First-principles data

At the r²SCAN level, chalcopyrite cadmium silicon arsenide (temperature: 300, grain: 50) shows a lattice thermal conductivity along the c axis at room temperature (BTE, r2SCAN) of 7.11 W/m·K and a fraction of bulk lattice thermal conductivity retained at a grain size of 50 nm at room temperature (r2SCAN) of 31 %.
At the HSE06 level, Ag6O8(SO4) (F-43m) shows a computed lowest direct bandgap of 1.27 eV and a computed band gap with SOC of 0.99 eV.
According to Boltzmann equation in the hybrid HSE06, Ca5V3O13 (P63/m) has a wave-like tunneling fraction of κ_L at room temperature from the Boltzmann transport equation with HSE06 of 33.00 % and a mean frequency-normalised phonon linewidth at room temperature from HSE06 Boltzmann transport of 3.60 %.
According to r²SCAN, calcite-type titanium borate has a V/N of 9 Å³/atom. In experiments on it, the volume is 9.42 Å³/atom (diffraction).